{"compound": "Rh4NiPtAl6", "space_group": "C2/m", "method": "MACE-MPA-0 (machine-learned potential)", "ΔHf [eV atom⁻¹]": -1.00}
{"compound": "TaNi6Ge", "space_group": "P4/mmm", "method": "PET-OMat-S (machine-learned potential)", "polycrystalline shear modulus in the Voigt-Reuss-Hill approximation [GPa]": 83.37, "aggregate Young's modulus Y (VRH) [GPa]": 218.9, "elastic stiffness c11 [GPa]": 283.2, "elastic stiffness c12 [GPa]": 156.6, "elastic stiffness c13 [GPa]": 151.7, "elastic stiffness c33 [GPa]": 269.6}
{"compound": "PdPt5", "space_group": "C2/m", "method": "DFT (r2SCAN)", "electronic density of states near the Fermi level (within about 0.2 eV) [states/eV per atom]": 1.694}
{"compound": "Ni5Cu3In4", "space_group": "P3m1", "system": "at 16 GPa", "method": "DFT (r2SCAN)", "lattice parameter a [angstrom]": 4.140, "lattice constant c [angstrom]": 10.29, "crystal density [g/cc]": 10.26, "mean distance to the closest neighbouring atom [angstrom]": 2.505, "min. Cu–1NN distance [angstrom]": 2.455, "longest Cu–neighbour distance in the first coordination sphere [angstrom]": 2.969}
{"compound": "Li2HgSiS2Se2", "space_group": "Fmm2", "method": "PBEsol+D3", "remark": "doubtful", "hole effective mass (harmonic mean over directions) [m0]": 0.978}
{"compound": "LaInHgS3", "space_group": "Cmcm", "system": "+0.5% uniaxial strain along [100]", "method": "DFT (PBEsol)", "mean atomic volume [Å³ per atom]": 27.1}
{"compound": "LiScPb2O6", "space_group": "R3", "method": "DFT (r2SCAN)", "mean atomic volume [Å³ per atom]": 12.6}
{"compound": "SrPbZr3O8", "space_group": "Cm", "method": "DFT (LDA)", "calculated bandgap energy [eV]": 3.42}
{"compound": "Hf3C2N", "space_group": "P-3m1", "method": "DFT (r2SCAN)", "bulk modulus K [GPa]": 256}
{"compound": "AgNi2AlTe4", "space_group": "I-42m", "method": "DFT (PBEsol)", "ΔHf [eV atom⁻¹]": -0.11}
{"compound": "HfTaCoSi2", "space_group": "I-4m2", "method": "MN12-SX", "net magnetization [Bohr magnetons per atom]": 0.47}
{"compound": "C5FeSe5", "space_group": "C2/c", "system": "+1% biaxial strain in the (100) plane", "method": "DFT (r2SCAN)", "hole effective mass (harmonic mean over directions) [m0]": 1.194}
{"compound": "Ir2Rh3Pt2", "space_group": "C2/m", "method": "DFT (r2SCAN)", "mean atomic volume [Å³ per atom]": 14.3}
{"compound": "Cu2C3S3", "space_group": "P-1", "system": "at 6 GPa", "method": "DFT (PBEsol)", "mean atomic volume [Å³ per atom]": 12.3}
{"compound": "Sc2In2P3F3", "space_group": "C2", "method": "LAK", "remark": "doubtful: it includes the strain energy of another functional's geometry", "ΔHf [eV atom⁻¹]": -1.96}
{"compound": "Mg2Mn2S3Se", "space_group": "Cm", "system": "+3% uniaxial strain along [001]", "method": "M06-2X", "net magnetization [Bohr magnetons per atom]": 0.00}
{"compound": "CsTl2NbS4", "space_group": "I-42m", "method": "DFT (r2SCAN)", "calculated bandgap energy [eV]": 2.79}
{"compound": "Y2C3", "space_group": "I-43d", "system": "+0.8% uniaxial strain along [001]", "method": "PET-OMat-S (machine-learned potential)", "E_strained − E_unstrained [meV per atom]": 0.594, "uniaxial stress (tension positive) [GPa]": 1.642}
{"compound": "C7H11NO5", "space_group": "P-1", "system": "+2% uniaxial strain along [010]", "method": "DFT (r2SCAN)", "calculated minimum direct energy gap [eV]": 3.033}
{"compound": "CsGdS2", "space_group": "R-3m", "method": "DFT (PBEsol)", "mean atomic volume [Å³ per atom]": 28.6, "experimental value": "volume 29.41 Å³/atom (293 K, diffraction)"}
{"compound": "BaRuO3", "space_group": "P21/m", "method": "HSEsol", "mean atomic volume [Å³ per atom]": 13.4, "experimental value": "BaRuO3 (R-3m): volume 13.78 Å³/atom (diffraction)"}
{"compound": "HfZrPtS3Se3", "space_group": "Cm", "method": "r2SCAN+D3(BJ)", "remark": "doubtful", "imaginary refractive index (589 nm)": 1.281}
{"compound": "SeO2", "space_group": "P212121", "system": "+3.6% shear strain between [100] and [001]", "method": "r2SCAN+D3(BJ)", "electron band mass [m0]": 1.32}
{"compound": "ZrTa2Se4Te2", "space_group": "P3m1", "method": "r2SCAN+rVV10", "crystal density [g/cc]": 7.589, "mean distance to the closest neighbouring atom [angstrom]": 2.674, "lattice parameter a [angstrom]": 3.641, "lattice constant c [angstrom]": 19.52, "mean bond length between the Ta site and its 6 nearest neighbours [angstrom]": 2.665}